Formula; Space group; Case; measured; Method; Volume [Å³ per atom]
CaBi2O6; P-31m; -; -; r2SCAN+rVV10; 14.5
AuScO2; #166; -; -; HSE06; 13.8
CsCl-type RhIn; Pm-3m; -; volume = 16.32 Å³/atom (diffraction); r²SCAN; 16.4
Ra3ScPo2S3; P4/nmm; -; -; r2SCAN+rVV10; 35.2
orthorhombic As2O5; -; -; volume = 12.07 Å³/atom (diffraction); r²SCAN; 12.2
InSbO4; #13; -; -; optB86b-vdW; 12.3
TmTe3; #63; -; volume = 28.79 Å³/atom (300 K, diffraction); rev-vdW-DF2; 29.3
B1 ZrC; -; -; volume = 12.98 Å³/atom (298 K, diffraction); r²SCAN; 13.1
NbS3; #2; without spin polarization; -; PBE; 21.9
Sr2Ta2O7; #63; -; Sr2Ta2O7 (Cmc21): volume = 13.84 Å³/atom (diffraction); r²SCAN; 14.0
Ba3BiO; #221; -; -; r2SCAN+rVV10; 31.7
DyCo4B4; P42/nmc; -; -; r²SCAN; 9.6